Calculated properties

Sb4Se2S in R-3m, at 1.5 GPa | LDA | volume per atom 25.2 Å³ per atom
cubic rhenium trioxide, at 3 gigapascals | HSE06 | volume per atom 12.8 Å³ per atom; vs experiment: ReO3 (Pm-3m) at ambient pressure: volume = 13.02 Å³/atom (diffraction)
chalcopyrite zinc silicon arsenide in I-42d | PET-OMat-S (machine-learned potential) | volume per atom 22.2 Å³ per atom
MnP-type iridium monosilicide in Pnma | HSE06 | volume per atom 13.9 Å³ per atom; vs experiment: volume = 13.99 Å³/atom (diffraction)
zinc-blende HgSe in F-43m | HSE06 | volume per atom 29.6 Å³ per atom; vs experiment: volume = 27.98 Å³/atom (diffraction)
ordered Sn0.125Si0.875 in I-42m, -3% (001) biaxial strain | PBEsol | volume per atom 20.7 Å³ per atom
ordered Ta0.4Nb0.6 in Fmmm | HSE06 | volume per atom 18.0 Å³ per atom
ordered ZrW0.5Mo1.5 in R-3m | r2SCAN+rVV10+SOC | volume per atom 18.2 Å³ per atom
rock-salt SrS in Fm-3m, +1.6% uniaxial strain along [111] | PET-OMAD-S (machine-learned potential) | volume per atom 26.8 Å³ per atom; vs experiment: unstrained SrS (Fm-3m): volume = 27.14 Å³/atom (diffraction)
PbAl2O4 (lead aluminate) in P6322 | LDA | volume per atom 13.6 Å³ per atom; vs experiment: PbAl2O4 (P1): volume = 14.14 Å³/atom (diffraction)
RhSi2 in Fm-3m | HSE06 | volume per atom 14.8 Å³ per atom
PbGe7 in R3 | PET-OMat-S (machine-learned potential) | volume per atom 23.8 Å³ per atom
YScO3 (yttrium scandate) in R32 | r²SCAN | volume per atom 13.1 Å³ per atom
Pt2TiS5Se in P3m1 | r2SCAN+D3(BJ) | volume per atom 19.4 Å³ per atom
ScTaO4 (scandium tantalate) in C2/m | r2SCAN+D3(BJ)-ATM | volume per atom 13.6 Å³ per atom
AlMg3Ba2 in R-3m | PBEsol | volume per atom 30.2 Å³ per atom; vs experiment: AlMg3Ba2 (P63/mmc): volume = 29.41 Å³/atom (293 K, diffraction)